1. AgCuMgGeTe₄ (I4̄, tetragonal), temperature: 900, bands: hse06, carriers: electrons, doping: 19: phonons at Γ and the response to a field (r2SCAN+rVV10) static permittivity, as AMSET was given it 12.7, polar phonon's effective energy 25 meV
2. Sr₂AlIrAsO₃ (P4/nmm, tetragonal), spin-orbit: if heavy: Eliashberg theory (on r2SCAN's linear response, with PBEsol's spin-orbit correction) coherence length without defects in r2SCAN, with any correction for spin-orbit coupling 40 nm, spread of the superconducting gap over the Fermi surface in r2SCAN, with any correction for spin-orbit coupling 15 %, product of λ and the phonons' mean square energy in r2SCAN, with any correction for spin-orbit coupling 222 meV²
3. V₂O₃F (Cmcm, orthorhombic): r2SCAN+U net moment 0.50 μB per atom
4. Ti₇Si₄N₁₃ (R3̄m, rhombohedral): r2SCAN width of the hyperbolic range of photon energy 0.36 eV, chroma C* 16, lightness L* 46, redness a* 16, yellowness b* -4, share of sunlight that a flat surface absorbs 52 %
5. CsDySiS4 (P212121): r2SCAN+rVV10 (remark: 4f levels left out) calculated band gap 3.26 eV
6. ZnSe (P4/nmm): optB86b-vdW energy of formation -0.52 eV per atom [expt.: ZnSe (stilleite, F-43m): formation enthalpy = -163 kJ/mol]
7. Y₂AsN₃ (Cm, monoclinic): r2SCAN calculated least direct gap 1.51 eV
8. zirconium triselenide (P2₁/m, monoclinic): r2SCAN+rVV10 net moment 0.00 μB per atom
9. Ba4YBi2TaO12 (R3): HSE06 calculated band gap 2.47 eV
10. rutile niobium dioxide: r2SCAN+rVV10 volume 11.7 Å³ per atom [expt.: NbO2 (I41/a): volume = 11.59 Å³/atom (diffraction)]
11. Be₃FeO₄ (P4̄3m, cubic): r2SCAN+U calculated least direct gap 3.05 eV
12. TiRu2O6 (P21212), double counting: following, bands: r2scan, kelvin: 600: r2SCAN+DMFT at 600 K resistivity's change with a tenth of the assumed scattering rate 52 %
13. NaAl₂TaN₄ (R3̄m, rhombohedral): HSE06 calculated band gap 1.92 eV
14. TlPbCuSiO₄ (P1̄, triclinic): r2SCAN+U shear modulus 15 GPa, Young's modulus 38 GPa
15. iridium ditelluride (P3̄m1, trigonal): optB88-vdW volume 25.3 Å³ per atom [expt.: IrTe2 (C2): volume = 23.77 Å³/atom (100 K, diffraction)]
16. MoTc2Si (P4/mmm): r2SCAN resistivity at 300 K of a square wire 8 nm wide in r2SCAN 28.0 μΩ cm
17. Cs₅RbIn₂Bi₂As₂ (C2/m, monoclinic): r2SCAN+rVV10 shear modulus 6 GPa, Young's modulus 17 GPa
18. AuGe (Cmcm, orthorhombic): r2SCAN volume 20.9 Å³ per atom
19. Pd₃S (Cmcm, orthorhombic): r2SCAN volume 15.8 Å³ per atom
20. PoS₂ (R3̄m, rhombohedral): HSE06, on the structure from r2SCAN+D4, of the electrons alone, at long wavelengths birefringence in HSE06 1.368, refractive index in HSE06 3.353
21. Mg4Ti2O3N3 (P-3m1), start: r²SCAN: G0W0 from r2SCAN quasiparticle weight Z at the Fermi level by G0W0 from r2SCAN 0.65, narrowing of the bands at the Fermi level by G0W0 from r2SCAN -7 %, occupied bandwidth by G0W0 from r2SCAN 1.05 eV
22. GaP₂ (Cmc2₁, orthorhombic): HSE06 calculated band gap 0.98 eV
23. Cd₂Si₃Se₄S₄ (P4̄, tetragonal): HSE06 calculated band gap 3.41 eV
24. Hg2In4Sn3 (I4/mmm), (107) surface: r2SCAN surface energy 0.27 J/m²